Calculated properties

According to DFT (r2SCAN), MnP-type WP (space group Pnma) (no spin) has an enthalpy of formation of -0.4 eV/atom.
According to DFT-PBE, Zr2IrCu (space group Fm-3m) has an enthalpy of formation of -0.5 eV/atom.
According to vdW-DF-cx, AuBr (space group P42/ncm) has an enthalpy of formation of 0.0 eV/atom. Experiment gives AuBr (P42/ncm) a formation enthalpy of -14 kJ/mol (powder, 298.15 K, evaluated thermochemical table).
According to r2SCAN+D4, Sb4TeSe2 (space group R3m) has an enthalpy of formation of -0.2 eV/atom.
According to DFT (r2SCAN), RaCu6Sn2 (space group P4/mmm) has an enthalpy of formation of -0.1 eV/atom.
At the r2SCAN+rVV10 level, ordered Sr0.5Ca0.5TiO3 (space group Ama2) (ISPIN = 1) shows an enthalpy of formation of -3.5 eV/atom.
At the r2SCAN+rVV10 level, Ba2HgO3 (space group P-6m2) shows an enthalpy of formation of -2.1 eV/atom.
At the rev-vdW-DF2 level, LuBiTe (space group P4/nmm) shows an enthalpy of formation of -0.9 eV/atom.
At the r2SCAN+rVV10 level, Cs3H(SH)2 (space group C2/m) shows an enthalpy of formation of -0.8 eV/atom.
According to DFT (r2SCAN), LiN (space group Pmmm) has an enthalpy of formation of -0.4 eV/atom.
According to DFT (r2SCAN), B2 RhGa has an enthalpy of formation of -0.7 eV/atom. When it is measured, the formation enthalpy is -146.4 kJ/mol, or -0.7587 eV/atom (powder, high-temperature direct synthesis calorimetry).
At the PBE+D3 level, ordered SbBr1.5Cl1.5 (space group R3) shows an enthalpy of formation of -0.8 eV/atom.
According to DFT (r2SCAN), KBaNb2O6 (space group P4/mmm) has an enthalpy of formation of -3.0 eV/atom.
At the DFT (r2SCAN) level, TaHS (space group P-3m1) shows an enthalpy of formation of -0.7 eV/atom.
At the r2SCAN+rVV10 level, Cu2AgAu7AlO2 (space group P3m1) shows an enthalpy of formation of -0.7 eV/atom.
At the r2SCAN+rVV10 level, K2CuSb (space group Cmcm) shows an enthalpy of formation of -0.4 eV/atom.
According to r2SCAN+rVV10, sulvanite Cu3NbSe4 (space group P-43m) has an enthalpy of formation of -0.6 eV/atom.
At the DFT-PBEsol level, MgNiSb (space group Pnma) shows an enthalpy of formation of -0.4 eV/atom.
According to DFT (r2SCAN), VRu3C (space group Pm-3m) has an enthalpy of formation of 0.1 eV/atom.
According to DFT (r2SCAN), Sc6RuTe2 (space group P-62m) has an enthalpy of formation of -0.8 eV/atom.
At the DFT-PBE level, YFeSi (space group P4/nmm) shows an enthalpy of formation of -0.6 eV/atom.
At the DFT (r2SCAN) level, Cs2ZrSeCl4 (space group P4mm) shows an enthalpy of formation of -2.1 eV/atom.
According to DFT (r2SCAN), CdReCO6 (space group P-1) has an enthalpy of formation of -1.5 eV/atom.
At the r2SCAN+rVV10 level, ordered SnSe0.5S0.5 (space group Pmn21) shows an enthalpy of formation of -0.5 eV/atom.
At the r2SCAN+rVV10 level, HgVAsO6 (space group P3) shows an enthalpy of formation of -1.6 eV/atom.
At the DFT (r2SCAN) level, Na2TiSi2O7·2H2O (space group C2) shows an enthalpy of formation of -2.3 eV/atom.
According to DFT (r2SCAN), Ti2TaAgCd (space group I4mm) has an enthalpy of formation of 0.0 eV/atom.
According to r2SCAN+rVV10, K2GeCl6 (space group P-3m1) has an enthalpy of formation of -1.6 eV/atom.
According to DFT-PBE, ordered PdHg0.5Zn0.5 (space group I4/mmm) has an enthalpy of formation of -0.3 eV/atom.
According to HSE06+D3, KSnAs (space group R3m) has an enthalpy of formation of -0.5 eV/atom.
According to DFT-PBE, Th7In9 (space group I4/mmm) has an enthalpy of formation of -0.3 eV/atom.
According to r2SCAN+rVV10, Ga5Te6Cl3 (space group Pm) has an enthalpy of formation of -0.6 eV/atom.